Simulation summary

When Sc3RuAg2 (space group P4/mmm) (-1% uniaxial strain along [001]) is calculated with PBEsol+DMFT, the maximum PM-phase persistent d-shell moment is 0.047 Bohr magnetons, the max. d-shell μ_inst is 1.433 Bohr magnetons and the quasiparticle mass enhancement factor m*/mb is 1.012.
When SbSO (space group I4/mmm) is calculated with WC, the calculated Eg is 0.00 eV.
When ordered LaI2.5Br0.5 (space group Amm2) is calculated with r2SCAN+D3(BJ), the average electron effective mass is 1.53 m_e.
We ran DFT (PBEsol) on Sr2ZrFeO6 (space group Fm-3m) and found that its density of states N(E) averaged over approximately EF ± 0.2 eV is 0.348 states/eV per atom, its spin polarization near EF is -100 % and its largest local spin magnetic moment μ_spin is 1.617 Bohr magnetons.
When ordered Ba0.5Sr0.5Ge2P2 (space group P2/m) is calculated with DFT (r2SCAN) (remark: doubtful: it includes the strain energy of another functional's geometry), the formation energy from the elements is -0.43 eV/atom.
We ran DFT (PBEsol) on SnPbHf2O6 (space group R3m) (remark: doubtful) and found that its directionally averaged hole effective mass (harmonic mean) is 0.913 m_e.
We ran BLYP on ordered K0.5Na0.5InBr2 (space group P2/m) and found that its relative permittivity εr (electronic contribution, averaged over directions) is 3.766 and its directionally averaged long-wavelength refractive index is 1.941.
We ran HSE12s on La5Ag (space group P4/mmm) (+3% biaxial strain in the (110) plane, other dimensions held) and found that its minimum optical phonon frequency ω_min at the Γ point (imaginary modes negative) is 39.08 cm⁻¹.
When CaLa2ZrO6 (space group R3) is calculated with DFT (r2SCAN) (remark: doubtful), the average electron effective mass is 1.45 m_e.
When monoclinic NiTi (-1% uniaxial strain along [100]) is calculated with PET-OMAD-S (machine-learned potential) (remark: without LO-TO splitting), the highest Γ-point phonon frequency is 259 cm⁻¹.
When Na2YBiTe4 (space group P2/m) (+2% biaxial strain in the (100) plane, other dimensions held) is calculated with DSH, the calculated lowest direct band-gap energy E_dir is 2.157 eV.
When Mg3PBr3 (space group Pm-3m) is calculated with DFT (r2SCAN), the εs is 15.7.
We ran DFT (PBEsol) on TaNb2Mo2Rh (space group I4mm) (remark: without LO-TO splitting) and found that its highest Γ-point phonon frequency is 258 cm⁻¹.
We ran DFT (PBEsol) on Ba3AlN3 (space group P63/m) and found that its minimum optical phonon frequency ω_min at the Γ point (imaginary modes negative) is 61.12 cm⁻¹, its Tr(κL)/3 at 300 K is 2.397 W/(m K), its κL (⊥ c, 300 K) is 1.803 W/(m K), its c-axis lattice thermal conductivity at 300 K is 3.585 W/(m K) and its average κL at 300 K (isotopically pure) is 2.401 W/(m K).
We ran DFT (r2SCAN) on Y2Zn (space group I4/mcm) and found that its density of states N(E) averaged over approximately EF ± 0.2 eV is 1.498 states/eV per atom, its directionally averaged bare plasma frequency is 2.968 eV, its basal-plane Drude plasma energy ħω_p is 2.202 eV, its intraband plasma energy for polarisation parallel to the c axis is 4.090 eV, its product of resistivity and electron mean free path, averaged over directions is 15.04 10⁻¹⁶ Ω m² and its in-plane ρ0 × λ (⊥ c) is 21.02 10⁻¹⁶ Ω m².
When Cu3SbSe4 (I-42m) is measured, the volume is 22.59 Å³/atom (diffraction). When permingeatite (Cu3SbSe4) is calculated with DFT (r2SCAN), the atomic volume is 22.6 Å³/atom.
When SnTeH2 (space group R-3m) is calculated with rev-vdW-DF2, the minimum optical phonon frequency ω_min at the Γ point (imaginary modes negative) is -413.7 cm⁻¹.
When La2YNi2 (space group Cmmm) is calculated with MACE-MPA-0 (machine-learned potential), the minimum optical phonon frequency ω_min at the Γ point (imaginary modes negative) is 63.33 cm⁻¹.
When β-Ge3N4 (space group P63/m) (-3% biaxial strain in the (10-10) plane) is calculated with AM05, the calculated Eg is 2.44 eV.
When Na3TeF (space group Pm-3m) (at 4 GPa) is calculated with hybrid DFT (HSE06), the calculated lowest direct band-gap energy E_dir is 4.029 eV.
We ran hybrid DFT (HSE06) on SrAuSi (space group P-6m2) and found that its Debye temperature derived from elastic moduli is 238.2 K.
We ran DFT (r2SCAN) on zinc-blende BeSe (+0.5% biaxial strain in the (001) plane) and found that its εs is 7.5.
We ran DFT (PBEsol) on CoCuAl (space group I4mm) (-1.2% uniaxial strain along [110]) (remark: without LO-TO splitting) and found that its highest Γ-point phonon frequency is 331 cm⁻¹.
We ran PET-OMat-S (machine-learned potential) on Au5Al3 (space group P4/mmm) and found that its atomic volume is 16.7 Å³/atom.
When Bi3AlO (space group Pm-3m) is calculated with hybrid DFT (HSE06), the formation energy from the elements is 0.15 eV/atom.
Experimentally, unstrained InTe (I4/mcm) has a band gap of 0.22 eV (polycrystal, optical absorption). When InTe (space group R-3m) (-2.4% biaxial strain in the (0001) plane, other dimensions held) is calculated with PBE0, the calculated Eg is 1.59 eV.
When PbGe7 (space group I-42m) is calculated with PET-OMat-S (machine-learned potential) (remark: without LO-TO splitting), the highest Γ-point phonon frequency is 260 cm⁻¹.
We ran DFT (r2SCAN) on VIn2F4 (space group I4/mmm) and found that its single-crystal elastic constant C44 is -2.48 GPa and its largest local spin magnetic moment μ_spin is 1.739 Bohr magnetons.
When spinel ZnGa2O4 (+3% uniaxial strain along [110], other dimensions held) is calculated with SevenNet-0+D3(BJ) (machine-learned potential), the minimum optical phonon frequency ω_min at the Γ point (imaginary modes negative) is 108.9 cm⁻¹.
When Hf2Nb3N4 (space group P-3m1) is calculated with DFT (PBEsol), the atomic volume is 11.9 Å³/atom.
When CrB3 (space group R-3m) is calculated with DFT (LDA), the atomic volume is 7.6 Å³/atom.
We ran hybrid DFT (HSE06) on MgZn5O6 (space group C222) and found that its calculated lowest direct band-gap energy E_dir is 2.826 eV.